formula & symmetry & method & bulk elastic modulus [GPa] & experiment \\
\hline
VI2Br & C2/m & r²SCAN+rVV10 & 16 & - \\
Th2ZnGa3 & Fmmm & r²SCAN & 99 & - \\
InAsSe & Pnma, No. 62 & r²SCAN+rVV10 & 23 & - \\
Nb$_2$W$_3$ & I4/mmm, No. 139 & r²SCAN & 258 & - \\
La$_2$Zn$_2$O$_5$ & Pnma, No. 62 & r²SCAN & 124 & - \\
CdI2-type hafnium(IV) telluride & - & r²SCAN+rVV10 & 28 & - \\
NaLi6Au5 & Immm & r²SCAN & 46 & - \\
CaAl$_2$ & Imma, No. 74 & r²SCAN & 55 & CaAl2 (Fd-3m): bulk modulus 47 GPa \\
Gadox (gadolinium oxysulphide) & - & r²SCAN+rVV10 & 125 & - \\
La$_3$Ni$_3$Cu & Cmcm, No. 63 & r²SCAN & 73 & - \\
ordered AlSb$_{0.125}$As$_{0.875}$ & F$\bar{4}$3m, No. 216 & r²SCAN & 72 & - \\
Ti$_7$SiN$_8$ & Fm$\bar{3}$m, No. 225 & r²SCAN & 290 & - \\
GdAsTe & Pnma, No. 62 & r²SCAN+rVV10 & 70 & - \\
K$_3$SiS$_3$ & C2/m, No. 12 & r²SCAN & 25 & - \\
scheelite samarium orthovanadate & - & r²SCAN & 152 & bulk modulus 133 GPa (powder, high-pressure XRD in methanol-ethanol-water) \\
ErPd3Zn2 & P6_3/mmc & r²SCAN & 125 & - \\